DFT results

* PbGeAs$_{2}$ (space group R3m): revPBE+D3(BJ) (remark: without LO-TO splitting) highest phonon wavenumber at q = 0 (without LO–TO splitting) 299 1/cm
* rocksalt niobium mononitride: GGA-PBEsol (remark: without LO-TO splitting) highest phonon wavenumber at q = 0 (without LO–TO splitting) 406 1/cm
* rutile germanium oxide (space group P4$_{2}$/mnm), (001) biaxial strain, ε = +2.4%: GGA-PBEsol (remark: without LO-TO splitting) highest phonon wavenumber at q = 0 (without LO–TO splitting) 777 1/cm; vs lab value: unstrained GeO2 (rutile-type, P42/mnm): highest zone-centre phonon = 873 cm⁻¹ (300 K, micro-Raman spectroscopy)
* MoSTe (space group R3m), (0001) biaxial strain, ε = -1.5%: PBE+D3(BJ) (remark: without LO-TO splitting) highest phonon wavenumber at q = 0 (without LO–TO splitting) 418 1/cm
* wurtzite CdTe (space group P63mc): GGA-PBEsol (remark: without LO-TO splitting) highest phonon wavenumber at q = 0 (without LO–TO splitting) 145 1/cm; vs lab value: CdTe (F-43m): highest zone-centre phonon = 141 cm⁻¹ (Raman scattering)
* rocksalt hafnium mononitride, 2 GPa: CHGNet 0.3.0 (machine-learned potential) (remark: without LO-TO splitting) highest phonon wavenumber at q = 0 (without LO–TO splitting) 233 1/cm
* WMo (space group Cmmm), -1% biaxial strain in the (100) plane: GGA-PBE (remark: without LO-TO splitting) highest phonon wavenumber at q = 0 (without LO–TO splitting) 260 1/cm
* GaInN$_{2}$ (space group P3m1), 9 GPa: GGA-PBEsol (remark: without LO-TO splitting) highest phonon wavenumber at q = 0 (without LO–TO splitting) 694 1/cm